Computed values

- SnGeO4 (space group Pmn21): HSE06@PBE calculated smallest direct gap 2.363 eV
- SiO<sub>2</sub> (silicon dioxide) (space group #33), -0.8% uniaxial strain along [001]: non-SCC DFTB (tight binding) volume 13.8 Å³/atom [experimental value: unstrained SiO2 (P3221): volume 12.54 Å³/atom (diffraction)]
- rock-salt lithium iodide: DFT-LDA volume 24.5 Å³/atom [experimental value: volume 27.00 Å³/atom (diffraction)]
- CuO (copper(II) oxide) (space group #131), -1% uniaxial strain along [110]: AM05 lowest optical phonon at the zone centre (negative if imaginary) 163.6 cm⁻¹
- AgNi<sub>2</sub>O<sub>4</sub>Sb (space group #129): PBE+U largest spin moment on one atom 1.780 μB
- Co<sub>9</sub>Ta<sub>2</sub>W (space group #160), -0.75% uniaxial strain along [0001]: vdW-DF-cx volume 11.5 Å³/atom
- rhombohedral elemental bismuth: PBEsol+SOC density of states within about 0.4 eV of the Fermi level 0.233 states/eV per atom
- AlGaN<sub>4</sub>Sc<sub>2</sub> (space group #156), on the lattice of In2GaAlN4: DFT (PBEsol) calculated smallest direct gap 2.309 eV